Simulation summary

r2SCAN meta-GGA gives tetragonal YIn4N5 (I4/m, No. 87) (+0.75% biaxial strain in the (001) plane) a mean atomic volume of 13.2 Å³/atom.
PBE+D3(BJ) predicts that trigonal LiW3S6 (P-3m1, No. 164) has a mean atomic volume of 16.1 Å³/atom.
DFT (PBE) predicts that trigonal HfTaNb2N4 (P3m1, No. 156) (P3m1 order with 10% unlike pairs) has a mean atomic volume of 11.0 Å³/atom.
PET-OMat-S (machine-learned potential) gives orthorhombic BaGe (barium monogermanide) (Cmcm, No. 63) a mean atomic volume of 34.1 Å³/atom. When BaGe (Cmcm) is measured, the volume is 32.45 Å³/atom (diffraction).
GFN1-xTB (tight binding) predicts that trigonal MoSSe (P-3m1, No. 164) (P-3m1 order with 25% unlike pairs) (remark: doubtful: it relaxed to a cell whose proportions differ from the given one's by over 8%) has a mean atomic volume of 19.0 Å³/atom.
revPBE gives PtGe (F-43m) a mean atomic volume of 22.7 Å³/atom. Experimentally, PtGe (Pnma) has a volume of 16.14 Å³/atom (diffraction).
DFT (PBEsol) predicts that rhombohedral TiWN2 (R-3m, No. 166) (at 16 GPa) has a mean atomic volume of 9.2 Å³/atom.
DFT (PBE) predicts that δ′-niobium(III) nitride (started as NiAs type) has a mean atomic volume of 10.9 Å³/atom. As measured, it has a volume of 10.55 Å³/atom (diffraction).
r2SCAN meta-GGA predicts that monoclinic Hf5ZrCN5 (Cm, No. 8) (-0.8% uniaxial strain along [001]) has a mean atomic volume of 11.8 Å³/atom.
Tersoff (force field) predicts that Ge2Si3 (Cm) (at 2 GPa) has a mean atomic volume of 20.6 Å³/atom.
PET-MAD-S 1.6+D3(BJ) (machine-learned potential) predicts that trigonal Ga2AlAs3 (P3m1, No. 156) has a mean atomic volume of 22.5 Å³/atom.
rSCAN gives tetragonal Mo3Re (P4/mmm, No. 123) a mean atomic volume of 15.4 Å³/atom.
DFT-LDA predicts that hexagonal WS2 (tungsten(IV) sulfide) (P63/mmc, No. 194) has a mean atomic volume of 17.2 Å³/atom. Measurements on it find a volume of 17.68 Å³/atom (diffraction).
GFN1-xTB (tight binding) gives rhombohedral In5Ga2PAs6 (R3m, No. 160) a mean atomic volume of 26.1 Å³/atom.
DFT (PBEsol) predicts that L10 VIr (P4/mmm, No. 123) (+0.75% biaxial strain in the (001) plane) has a mean atomic volume of 13.6 Å³/atom. In the lab, unstrained VIr (P4/mmm) shows a volume of 14.00 Å³/atom (diffraction).
r2SCAN meta-GGA predicts that Si2GeSn (P3m1) has a mean atomic volume of 23.9 Å³/atom.
DFT-LDA predicts that orthorhombic Pb3ZrTi2O9 (Pmm2, No. 25) (+1% biaxial strain in the (010) plane) has a mean atomic volume of 13.1 Å³/atom.
DFT (PBE) gives monoclinic Mo3Fe3GaGe (Pm, No. 6) a mean atomic volume of 13.9 Å³/atom.
DFT (PBE) predicts that tetragonal Ni3Ag3Sn2 (P-4m2, No. 115) has a mean atomic volume of 16.0 Å³/atom.
MACE-MPA-0 (machine-learned potential) predicts that cubic Rh (elemental rhodium) (Fm-3m, No. 225) has a mean atomic volume of 14.1 Å³/atom. In experiments on Rh (Fm-3m), the volume is 13.75 Å³/atom (diffraction).
PET-MAD-S 1.6 (machine-learned potential) predicts that AlSb (F-43m) (+2% biaxial strain in the (001) plane) has a mean atomic volume of 30.1 Å³/atom. In experiments on unstrained AlSb (F-43m), the volume is 28.86 Å³/atom (diffraction).
rSCAN gives orthorhombic W4Mo3 (Fmm2, No. 42) (-1% uniaxial strain along [010]) a mean atomic volume of 15.8 Å³/atom.
DFT (PBEsol) gives tetragonal HfWS4 (P-4m2, No. 115) a mean atomic volume of 18.0 Å³/atom.
r2SCAN meta-GGA gives rhombohedral Mg4CdTe5 (R3m, No. 160) a mean atomic volume of 34.0 Å³/atom.
r2SCAN meta-GGA predicts that Ba2TiZrO6 (P4/mmm) has a mean atomic volume of 13.8 Å³/atom.
PET-MAD-S 1.6 (machine-learned potential) predicts that monoclinic WTeMo2O12 (Cm, No. 8) (-1.5% biaxial strain in the (001) plane) has a mean atomic volume of 13.6 Å³/atom.
DFT (PBEsol) predicts that LiNbO3 (P4mm) has a mean atomic volume of 12.4 Å³/atom. As measured, LiNbO3 (R3c) has a volume of 10.62 Å³/atom (300 K, diffraction).
SevenNet-0 (machine-learned potential) gives monoclinic VP2O7 (P21, No. 4) (-2.4% biaxial strain in the (100) plane) a mean atomic volume of 12.8 Å³/atom. Experimentally, unstrained VP2O7 (P21) has a volume of 12.38 Å³/atom (diffraction).
DFT-LDA predicts that TaNbC (P3m1) (+3% biaxial strain in the (11-20) plane) has a mean atomic volume of 14.1 Å³/atom.
SevenNet-l3i5 (machine-learned potential) gives rhombohedral CuGaF4 (R-3m, No. 166) a mean atomic volume of 11.3 Å³/atom.
PET-OMat-S (machine-learned potential) gives elemental gallium-I a mean atomic volume of 20.3 Å³/atom. Experiment gives it a volume of 19.59 Å³/atom (diffraction).
MACE-MPA-0 (machine-learned potential) gives Mn2Ni (P4/nmm) a mean atomic volume of 11.3 Å³/atom.